With r2SCAN, we obtain for RuNbO4 (ruthenium niobium oxide) (No. 109) a transport spin polarization for the optimal current direction of 0.0 %, a largest altermagnetic splitting between spin-up and spin-down bands of 0.00 eV, an average altermagnetic (AM) splitting of opposite-spin bands of 0.000 eV and an energy gain of the most stable altermagnetic configuration over the lowest non-altermagnetic one of -21.2 meV per magnetic atom.
With PBEsol+U+V, we obtain for TlSr2MnO5 (thallium strontium manganese oxide) (No. 46) (element: Mn) a mean U_LR of 7.18 eV, an average intersite interaction V with the ligands from linear-response theory of 1.46 eV and a fraction of d character at the top of the valence band in PBEsol+U+V of 0.0 %.
In the lab, BiInO3 (Pna21) shows a volume of 13.99 Å³/atom (diffraction). With r2SCAN, we obtain for BiInO3 (bismuth indium oxide) (No. 148) a mean atomic volume of 14.3 A^3/atom.
With r2SCAN, we obtain for Cs2Li2PbO4 (C2/m) a calculated energy gap of 2.05 eV.
Calculations on ordered PdIn0.75Ga0.25 (No. 221) with r2SCAN yield an enthalpy of formation of -0.29 eV per atom.
With r2SCAN, we obtain for SrRhPdAs2 (strontium rhodium palladium arsenide) (No. 119) a total magnetic moment per atom of 0.00 μ_B/atom.
With r2SCAN, we obtain for ScF3 (scandium fluoride) (No. 164) a rigidity modulus of 49 GPa and an E of 128 GPa.
With r2SCAN, we obtain for TiVGeC (No. 186) a total magnetic moment per atom of 0.12 μ_B/atom.
Calculations on ordered Hg0.6Zn0.4Te (No. 44) with r2SCAN+rVV10 yield a ρ of 7.14 g cm⁻³, a decomposition energy (negative if stable) of 8 meV/atom and an atomization energy per atom of 2.11 eV per atom.
Calculations on intermetallic La2Lu2IrAu3 (No. 25) (no spin) with r2SCAN yield an enthalpy of formation of -0.90 eV per atom.
With r2SCAN+U, we obtain for Ca3FeO4 (calcium iron oxide) (No. 166) a calculated minimum direct band gap of 2.97 eV.
Calculations on CaZnSi (calcium zinc silicide) (No. 194) (no spin) with r2SCAN yield an enthalpy of formation of -0.53 eV per atom.
Calculations on Ba2CoSbO6 (No. 187) with r2SCAN+U yield a total magnetic moment per atom of 0.00 μ_B/atom.
With r2SCAN+U, we obtain for double perovskite Sm2CoMnO6 an enthalpy of formation of -2.84 eV per atom.
With PBE, we obtain for BaMnCl6 (R-3) a mean atomic volume of 26.8 A^3/atom.
With HSE06, we obtain for Li5CuO4 (lithium copper oxide) (No. 12) a calculated energy gap of 2.59 eV.